DFT results

| compound | space group | case | experimental value | functional | remark | ω_max(Γ) [cm⁻¹] |
|---|---|---|---|---|---|---|
| InAl4N2As3 | R3m | - | - | PET-OMat-S (machine-learned potential) | without LO-TO splitting | 684 |
| LaCuZn2 | R3m | - | - | DFT (PBEsol) | without LO-TO splitting | 214 |
| trigonal MgMn2P2 | P-3m1, #164 | - | - | DFT (r2SCAN) | doubtful; without LO-TO splitting | 361 |
| Hf2RhPt3 | P4mm | - | - | hybrid DFT (HSE06) | without LO-TO splitting | 183 |
| monoclinic ordered Mg0.5Zn0.5PbBr4 | C2/m, #12 | -1.5% uniaxial strain along [010] | - | rVV10 | without LO-TO splitting | 215 |
| monoclinic Ta2V4CN2 | C2, #5 | - | - | DFT (PBEsol) | without LO-TO splitting | 754 |
| rhombohedral Hf2InC (hafnium indium carbide) | R-3m, #166 | - | - | DFT (PBEsol) | without LO-TO splitting | 612 |
| zinc-blende ZnO | - | -2.4% uniaxial strain along [110] | ZnO (P63mc): highest zone-centre phonon 552 cm⁻¹ (the silent B1 mode, at 10 K, by inelastic neutron scattering, on a single crystal) | optB86b-vdW | without LO-TO splitting | 395 |
| trigonal Sr3NbSn2O9 | P-3m1, #164 | on the lattice of Ba3NbSn2O9 | - | DFT (PBEsol) | without LO-TO splitting | 694 |
| trigonal NaLi2YP2 | P-3m1, #164 | - | - | DFT (r2SCAN) | without LO-TO splitting | 440 |
| beta-cristobalite SiO2 | I-42d | +4.5% biaxial strain in the (110) plane | unstrained SiO2 (P42/mnm): highest zone-centre phonon 966.2 cm⁻¹ (Raman) | optB88-vdW | without LO-TO splitting | 1085 |
| tetragonal ordered MgGe0.5Si0.5N2 | I-4, #82 | - | - | DFT (PBEsol) | without LO-TO splitting | 807 |
| Sr3Ag2Mg2P4 | P-3m1 | +2% biaxial strain in the (10-10) plane, other dimensions held | - | DFT (r2SCAN) | without LO-TO splitting | 333 |
| tetragonal CuInSiS4 | I-4, #82 | - | - | PET-OMAD-S+D3(BJ) (machine-learned potential) | without LO-TO splitting | 526 |
| triclinic ordered AlSeBr0.25Cl0.25I0.5 | P1, #1 | - | - | HSE06+D3(BJ) | without LO-TO splitting | 539 |
| Ca2FeAgO6 | R-3 | - | - | CHGNet 0.3.0 (machine-learned potential) | without LO-TO splitting | 579 |
| tetragonal FePd (iron palladium) | I4_1/amd, #141 | - | - | MEAM (force field) | without LO-TO splitting | 207 |
| δ-gallium(II) selenide | P6_3mc, #186 | -2% uniaxial strain along [11-20] | unstrained GaSe (epsilon (2H) layered polytype, P-6m2): highest zone-centre phonon 307.1 cm⁻¹ (294 K, Raman scattering) | r2SCAN+D3(BJ) | without LO-TO splitting | 314 |
| tetragonal Ta2MoC2Si | I4mm, #107 | - | - | DFT (PBEsol) | without LO-TO splitting | 676 |
| hexagonal Ti2AuNiAl2 | P-6m2, #187 | - | - | EAM (force field) | without LO-TO splitting | 294 |
| rhombohedral TaWMoP3 | R3, #146 | - | - | DFT (r2SCAN) | without LO-TO splitting | 406 |
| monoclinic Ti4Co7Ni | P2/m, #10 | at 5 GPa | - | DFT (PBEsol) | without LO-TO splitting | 415 |
| γ′-trinickel aluminide | - | - | - | DFT (r2SCAN) | without LO-TO splitting | 345 |
| NbIr3Si4 | R3 | - | - | DFT (r2SCAN) | without LO-TO splitting | 446 |